DFT results

At the diffusion Monte Carlo on cohesion (with LDA's fixed nodes) level, Al2 S2 Se1 (I41md) shows a cohesive energy by diffusion Monte Carlo of 4.30 eV per atom.
At the r²SCAN level, Co6 Te1 Y12 (Im-3) shows a largest atomic moment of 0.95 μB, a magnetisation of 0.05 T, a size of the spin polarisation at Fermi level of 56 % and a lead of parallel spins over the best other order of 6 meV per magnetic atom.
According to r²SCAN, Ce1 Ge1 Rh1 (Pnma) has a formation energy of -1.0 eV per atom.
At the r²SCAN level, Ho2 O7 V2 (Fd-3m) (remark: 4f moments left out) shows a largest atomic moment of 0.83 μB, a magnetisation of 0.19 T and a lead of parallel spins over the best other order of 10 meV per magnetic atom.
At the r²SCAN level, Cu1 Ni9 V2 (P4/mmm) shows a formation energy of -0.1 eV per atom.
At the r²SCAN level, S2 Se1 Ta2 (P21/m) shows a volume of 19 Å³ per atom.
According to r²SCAN, K2Si4O9 (P63/m) has a bulk modulus of 101 GPa.
At the HSE06 level, Th3AsN3 (R3m) shows a calculated least direct gap of 1.62 eV.
According to r²SCAN, Ba1 C1 I1 N1 O1 (Pnma) has a magnetic moment of 0.0 μB per atom.
According to r²SCAN+rVV10, the (310) face of Cl2 Hg3 Se2 (I213) has a surface energy of 0.4 J/m².
According to r²SCAN, the (10-14) face of LiNbO3-type MgSnO3 (remark: may be polar) has a surface energy of 2.0 J/m².
According to HSE06, Nb3 O6 Ti1 (R-3) has a calculated least direct gap of 1.54 eV.
According to r²SCAN, Fe5 Ge2 (C2/m) has a bulk modulus of 144 GPa.
According to r²SCAN, ZrIr (Cmcm) has a density of 12.86 g/cm³, an energy above competing phases of -124 meV/atom, a cohesive energy of 7.38 eV/atom and a states at Fermi level of 0.33 per eV per atom.
According to r²SCAN, Rb1 Sc1 Te2 (R-3m) has a calculated band gap of 1.2 eV.
According to r²SCAN, In1 N2 Zr3 (P63/mmc) has a bulk modulus of 169 GPa.
According to r²SCAN+rVV10, Bi4SeS2 (R-3m) has a volume of 29 Å³ per atom.
At the r²SCAN level, Be15 Co8 Hf6 (R3m) shows a density of 8.51 g/cm³, an energy above competing phases of 52 meV/atom, a cohesive energy of 4.85 eV/atom and a states at Fermi level of 0.52 per eV per atom.
At the r²SCAN level, Pd1 Sn4 (Ccce) shows a magnetic moment of 0.0 μB per atom.
At the r²SCAN level, Pt5B2 (C2/c) shows a magnetic moment of 0.0 μB per atom.
According to r²SCAN, Cd1 Cu2 Ge1 Se2 Te2 (Fmm2) has a formation energy of -0.3 eV per atom.
According to r²SCAN, HfNbInC (P63mc) has a shear modulus of 102 GPa and a Young's modulus of 252 GPa.
At the HSE06 level, HfV3O9 (Ama2) (remark: the magnetic order is undecided) shows a magnetic moment of 0.1 μB per atom.
At the r²SCAN level, Se4 Si1 Th5 (Immm) shows a formation energy of -1.6 eV per atom.
According to r²SCAN+U, Mg3 Mn1 Ni3 O8 (C2/m) has a volume of 10 Å³ per atom.
According to r²SCAN, the (122) face of Ag4 Au7 Pd1 (P-1) has a surface energy of 0.9 J/m².
At the diffusion Monte Carlo on cohesion (with LDA's fixed nodes) level, N7 Si4 Sr1 Y1 (P63mc) shows a cohesive energy by diffusion Monte Carlo of 6.00 eV per atom.
At the r²SCAN level, the (011) surface of MoMnAs2 (Pmn21) shows a surface energy of 1.1 J/m².
At the HSE06 level, F6 Hf1 V1 (Fm-3m) shows a calculated least direct gap of 4.08 eV.
According to r²SCAN+rVV10, I6 K1 Na2 Y1 (R3) has a volume of 40 Å³ per atom.
According to derived from DFT (r²SCAN), RbTl2GeS3 (C2/m) has a band gap of the r2SCAN run from which G0W0 starts of 1.88 eV.
At the HSE06 level, Cu1 Ga1 S1 Se1 (I212121) shows a calculated band gap of 1.8 eV. In the lab, Cu1 Ga1 S1 Se1 (I-42d) shows a band gap of 2.08 eV (experimental value quoted from Samanta).